Computed values

NbWMoSe6 [#8] (P = 1 GPa) was studied in GFN1-xTB (tight binding), where its volume equals 18.1 Å³ per atom.

Within PBEsol, TaTi2W3Al2 [C2] is found to have a volume of 15.7 Å³ per atom.

Pt [Fm-3m] (-2.4% uniaxial strain along [001]) was studied in r2SCAN, where its volume equals 15.3 Å³ per atom. Experimentally, unstrained Pt (Fm-3m) has a volume of 15.09 Å³/atom (diffraction).

CoPtAgCu [#25] was studied in LDA, where its volume equals 13.1 Å³ per atom.

Within r²SCAN+SOC, Rb3K2AuSb2 [R-3m] is found to have a volume of 38.7 Å³ per atom.

Hf8FeCoZn2 [#139] was studied in HSE06 (remark: doubtful), where its volume equals 19.1 Å³ per atom.

Within SG4, ordered SnS0.75Te0.25 [#65] is found to have a volume of 25.1 Å³ per atom.

In3Se2S [P3m1] was studied in r²SCAN+D3(BJ), where its volume equals 28.5 Å³ per atom.

Within r2SCAN, HfMnC [P-62m] (-2.4% biaxial strain in the (0001) plane) is found to have a volume of 10.7 Å³ per atom.

Within r2SCAN, SnTe [#221] (P = 8 GPa) is found to have a volume of 25.6 Å³ per atom. In the lab, SnTe (Fm-3m) at ambient pressure shows a volume of 31.45 Å³/atom (diffraction).

Pd4Ag5 [#71] (-3% isotropic strain within the (100) plane) was studied in HSE06, where its volume equals 16.0 Å³ per atom.

Within LDA, TaTiRu2 [#123] is found to have a volume of 14.6 Å³ per atom.

CuNb2O6 [#12] was studied in HSE06 (remark: not the ground state), where its volume equals 12.1 Å³ per atom. Measurements on CuNb2O6 (Pbcn) find a volume of 11.26 Å³/atom (diffraction).

BaSrRhH5 [#44] was studied in vdW-DF-cx, where its volume equals 14.5 Å³ per atom.

Within PBEsol+D3(BJ), C2ClNO [#2] (P = 0.5 GPa) is found to have a volume of 14.7 Å³ per atom.

Ag3TeSe4 [#65] (ε_[001] = -1%, uniaxial) was studied in PET-OMat-S (machine-learned potential) (remark: doubtful: the cells may differ in a second way, such as a distortion that only some of them made, so their differences needn't come from the stated change), where its volume equals 22.9 Å³ per atom.